{"formula": "LaN₂", "sg": "I4/mmm, no. 139", "xc": "MACE-MPA-0 (machine-learned potential)", "remark": "without LO-TO splitting", "highest zone-center phonon [cm-1]": 1201}
{"formula": "AgLaTe₂", "sg": "R-3m, no. 166", "xc": "DFT-HSE06", "remark": "doubtful: it includes the strain energy of another functional's geometry", "formation energy [eV/atom]": -1.15}
{"formula": "silicon monotelluride", "sg": "Cmc2₁, no. 36", "xc": "SCAN", "computed smallest direct gap [eV]": 0.725}
{"formula": "MgCuPd₂", "sg": "P4/mmm, no. 123", "case": "with the lattice vectors of MgPtPd₂", "xc": "rVV10", "density of states within about 0.2 eV of the Fermi level [states/eV per atom]": 0.426, "mean Fermi velocity [10⁵ m/s]": 6.422}
{"formula": "Ta₂V₂CN", "sg": "P-3m1, no. 164", "xc": "PET-MAD-S 1.6 (machine-learned potential)", "lowest optical phonon at the zone centre (negative if imaginary) [cm⁻¹]": 37.23}
{"formula": "TiZrV₂N₄", "sg": "P3m1, no. 156", "xc": "PET-OMat-S (machine-learned potential)", "shear modulus (Hill average) [GPa]": 78.24, "Young's modulus (Hill average) [GPa]": 208.8, "elastic constant C11 [GPa]": 309.9, "elastic constant C12 [GPa]": 223.3, "elastic constant C13 [GPa]": 102.0, "elastic constant C33 [GPa]": 416.9}
{"formula": "BaTa2O6", "sg": "P4/mmm", "xc": "DFT-PBEsol", "remark": "without LO-TO splitting", "highest zone-center phonon [cm-1]": 884}
{"formula": "CsRbTl2Hg2S4", "sg": "P2", "xc": "optB88-vdW", "formation energy [eV/atom]": -0.66}
{"formula": "Ge₁₃C", "sg": "I-4m2, no. 119", "case": "(001) biaxial strain, ε = +1%", "xc": "DFT-PBEsol", "volume [Å³/atom]": 21.3}
{"formula": "scheelite lutetium orthovanadate", "case": "(110) biaxial strain, ε = -0.5%", "xc": "DFT-PBEsol", "volume [Å³/atom]": 11.1, "experiment": "unstrained LuVO4 (I41/amd): volume = 12.80 Å³/atom (298 K, diffraction)"}
{"formula": "ZrNbRe₂", "sg": "P4/mmm, no. 123", "case": "applied [100]–[001] shear of +1.12%", "xc": "HSEsol", "remark": "without LO-TO splitting", "highest zone-center phonon [cm-1]": 299}
{"formula": "Au2AgSb2Sn", "sg": "P-4m2", "xc": "PET-OMat-S (machine-learned potential)", "volume [Å³/atom]": 24.9}